With rVV10, we obtain for Pb5SnS5Te (#156) (-3% biaxial strain in the (11-20) plane) an average volume per atom of 28 Å³ per atom.
With PET-OMat-S+D3(BJ) (machine-learned potential), we obtain for AgLaTe2 (#166) an average volume per atom of 30 Å³ per atom.
With HSE06 hybrid DFT, we obtain for V6NiPt (#200) an average volume per atom of 13 Å³ per atom.
With HISS+SOC, we obtain for Ba4BiAsO8 (#65) (-1.5% uniaxial strain along [100]) an average volume per atom of 16 Å³ per atom.
With DFT-LDA, we obtain for C2HgN2S2 (C2/m) an average volume per atom of 18 Å³ per atom. Experimentally, it has a volume of 20.12 Å³/atom (diffraction).
With r2SCAN meta-GGA, we obtain for Sn3Ge3SeSTe4 (#8) an average volume per atom of 29 Å³ per atom.
Calculations on CuAl5 (#12) with DFT (PBEsol) yield an average volume per atom of 15 Å³ per atom.
With r2SCAN meta-GGA, we obtain for Y3AlAs4 (#160) an average volume per atom of 31 Å³ per atom.